DFT results

Ga3AlAs2Bi2 [Cmm2] by PET-OMAD-S (machine-learned potential) -> volume 27.0 Å³/atom
SiGe [Pmm2] by SOGGA -> computed smallest direct gap 0.464 eV
BaAuIn2Si [I4mm] by DFT-r2SCAN -> resistivity from phonons at 300 K (in the basal plane) 16.71 μΩ cm, resistivity from phonons at 300 K (along c) 62.14 μΩ cm, electron-phonon coupling constant λ 0.374, electrons' mean free path at 300 K 10.30 nm
CuAuCdGeTe4 [I-4] by DFT-HSE06 -> electron effective mass 0.04 m_e
Sr2SCl2 [R-3m] by DFT (LDA) (remark: without LO-TO splitting) -> highest zone-center phonon 244 cm-1
wurtzite HgSe [P63mc] by DFT-r2SCAN -> volume 29.6 Å³/atom [experimental value: HgSe (F-43m): volume = 28.15 Å³/atom (diffraction)]
HfSe3 [P21/m] by r²SCAN+D3(BJ) (remark: without LO-TO splitting) -> highest zone-center phonon 294 cm-1 [experimental value: highest zone-centre phonon = 296 cm⁻¹ (298 K, Ag mode, Raman)]
TaPt2 [I4/mmm] by DFT-HSE06 -> density of states within about 0.4 eV of the Fermi level 0.293 states/eV per atom, highest zone-centre vibration of the computed cell 184.5 cm⁻¹
NiO [R-3m], -2% uniaxial strain along [1-100] by DFT-HSE06 (remark: doubtful: the k-points may have missed a band edge, or a crossing of bands) -> computed band gap 4.58 eV [experimental value: unstrained NiO (R-3m): band gap = 4.0 eV (powder, O K-edge x-ray emission and absorption)]
CaSrSeTe [R3m] by WC -> electron effective mass 0.34 m_e
LiCa2NS [P4/mmm] by PET-OMat-S (machine-learned potential) (remark: without LO-TO splitting) -> highest zone-center phonon 655 cm-1
Ta3Mo5 [Amm2] by PET-OMat-S (machine-learned potential) (remark: without LO-TO splitting) -> highest zone-center phonon 241 cm-1
TiAg2Al [Fm-3m] by EAM (force field) -> volume 17.9 Å³/atom
SrAg2Al3 [P6/mmm] by MS2 (remark: doubtful: it includes the strain energy of another functional's geometry) -> formation energy -0.29 eV/atom
AgAu2PS4 [I-42m] by rMGGAC (remark: doubtful) -> hole mass (harmonic mean over directions) 1.359 m_e
BaAg2Si2 [I4/mmm] by DFT-HSE06 (remark: without LO-TO splitting) -> highest zone-center phonon 378 cm-1
Ga2AlN2As [Cm] by DFT-r2SCAN -> formation energy -0.58 eV/atom
YbNi4Au [F-43m] by DFT-HSE06 -> computed band gap 0.00 eV
InCu3O2 [R-3m] by DFT-PBEsol -> lattice constant a 5.733 Å, density 6.069 g/cm³, mean distance to the nearest neighbour 1.936 Å
Sr3CaS2O2 [P4/mmm] by AM05 -> computed band gap 2.14 eV
NbV3Au4Al4 [C2/m] by PBEsol+DMFT (remark: not the ground state) -> largest lasting moment of a d shell in the paramagnet 2.730 μB, largest instantaneous moment of a d shell 3.072 μB
CrW2Ni9 [P-3m1] by OFR2 (remark: doubtful: it includes the strain energy of another functional's geometry) -> formation energy 0.03 eV/atom
CsNa2Bi [Pmmn] by rVV10 -> density of states within about 0.2 eV of the Fermi level 0.158 states/eV per atom
Ba3SrH4N4 [Imm2] by DFT-PBEsol -> formation energy -0.70 eV/atom
VW4 [R-3m] by PET-OMAD-S (machine-learned potential) -> volume 15.2 Å³/atom
CaYC4 [Cmmm], ε_[001] = +2%, uniaxial by r²SCAN+D3(BJ) -> computed band gap 0.00 eV
Ga3AlAsSb3 [Cm] by MACE-MPA-0 (machine-learned potential) -> bulk modulus 51 GPa
ScNbAl4 [F-43m] by PET-OMat-S (machine-learned potential) -> formation energy -0.41 eV/atom
Na3WO3F3 [R3], ε_[0001] = -1.2%, uniaxial by DD-PBE0 -> computed smallest direct gap 8.716 eV
Al2O3 [R3m], +1.5% biaxial strain parallel to (0001) by DFT-PBEsol -> computed band gap 3.71 eV [experimental value: unstrained Al2O3 (hR10, R-3c): band gap = 8.7 eV (ceramic, >99% purity)]
Cs3RbNi2O4 [Amm2] by DFT-PBEsol -> volume 24.6 Å³/atom
Hf2SiGeO8 [I-4m2] by HISS -> lowest optical phonon at the zone centre (negative if imaginary) 141.1 cm⁻¹